Simulation summary

In3Sc4N7 (I4/mmm), at 6 GPa
functional: DFT-r2SCAN
volume: 11.7 Å³ per atom

Ga4Pt5Mn (P4/mmm)
functional: DFT-r2SCAN
volume: 14.9 Å³ per atom

Ga7InSe5S3 (P3m1), at 1.5 GPa
functional: r2SCAN+D3(BJ)
volume: 22.9 Å³ per atom

Ga2In2GeO8 (C2/m)
functional: DFT-PBEsol
volume: 12.5 Å³ per atom

KLi2Pb2Cl8 (P-1)
functional: DFT-PBEsol
volume: 29.0 Å³ per atom

Cd4FeHf (F-43m)
functional: mBEEF
remark: not the ground state
volume: 19.9 Å³ per atom

h-Al2Ti, at 6 GPa
functional: EAM (force field)
volume: 16.0 Å³ per atom
measured: Al2Ti (Cmmm) at ambient pressure: volume = 16.09 Å³/atom (diffraction)

Mn2NbV3 (P4/mmm)
functional: DFT-PBEsol
volume: 12.8 Å³ per atom

fct PtCo, +1% uniaxial strain along [001]
functional: DFT-PBEsol
volume: 13.0 Å³ per atom
measured: unstrained PtCo (P4/mmm): volume = 13.34 Å³/atom (diffraction)

Zn2CdSnO4 (P3m1)
functional: DFT (LDA)
volume: 13.9 Å³ per atom

Pd3SeS5 (R3), +1% biaxial strain in the (0001) plane
functional: rev-vdW-DF2
volume: 17.7 Å³ per atom

Pb2CaS3 (I4/mmm)
functional: optB88-vdW
volume: 25.6 Å³ per atom

Zr2Hf2C2SeS (P-6m2), P-6m2 order with 37% unlike pairs
functional: PET-OMat-S (machine-learned potential)
volume: 15.8 Å³ per atom

GaRhLi2 (F-43m), +2.4% biaxial strain in the (001) plane
functional: rev-vdW-DF2
volume: 13.6 Å³ per atom
measured: unstrained GaRhLi2 (F-43m): volume = 13.72 Å³/atom (diffraction)

Na2H4GaO4Cl (P4/nmm)
functional: MACE-MPA-0+D3(BJ) (machine-learned potential)
volume: 12.1 Å³ per atom

GeSi6C (Amm2)
functional: DFT-r2SCAN
volume: 17.7 Å³ per atom

AgEuTeF (P4/nmm), -3% uniaxial strain along [110]
functional: MACE-MPA-0 (machine-learned potential)
volume: 22.5 Å³ per atom

ZnMgSSe (R3m), -2% biaxial strain in the (10-10) plane
functional: AM05
volume: 22.4 Å³ per atom

MoAsP (P2/c)
functional: DFT-r2SCAN
volume: 15.9 Å³ per atom

Ni2MgTe3 (P6322), +0.8% biaxial strain in the (0001) plane
functional: DFT-PBEsol
volume: 20.3 Å³ per atom

Xe (Im-3m)
functional: rVV10
volume: 55.6 Å³ per atom

CaI2 (Pnma)
functional: CHGNet 0.3.0+D3(BJ) (machine-learned potential)
volume: 40.2 Å³ per atom

HgCu2GeS4 (Pmn21), at 12 GPa
functional: DFT-HSE06
volume: 17.8 Å³ per atom
measured: HgCu2GeS4 (I-42m) at ambient pressure: volume = 19.84 Å³/atom (diffraction)

HgZnCd4Te6 (P1)
functional: DFT-r2SCAN
volume: 34.1 Å³ per atom

Ga3InCo4La2 (P-4m2), +1% uniaxial strain along [001]
functional: MACE-MPA-0 (machine-learned potential)
volume: 18.2 Å³ per atom

InAgSeTe (R3m), +1.2% biaxial strain in the (0001) plane
functional: DFT-r2SCAN
volume: 31.7 Å³ per atom

MgHf4C2As (P-6m2), +1.6% uniaxial strain along [0001]
functional: DFT-r2SCAN
volume: 17.2 Å³ per atom

B2 VRu (Pm-3m), -1.2% uniaxial strain along [111]
functional: SCAN
volume: 13.1 Å³ per atom
measured: unstrained VRu (Pm-3m): volume = 13.37 Å³/atom (diffraction)

CuCa3N2O (P4/mmm), +1% uniaxial strain along [001]
functional: DFT-r2SCAN
volume: 14.9 Å³ per atom

ε-FeSi (P213), at 12 GPa
functional: PET-OMat-S (machine-learned potential)
volume: 10.5 Å³ per atom

AlPTe2Se2 (P1)
functional: DFT-HSE06
volume: 30.9 Å³ per atom

Zn4CuAg (C2/m), -3% biaxial strain in the (100) plane
functional: DFT-PBEsol
volume: 13.5 Å³ per atom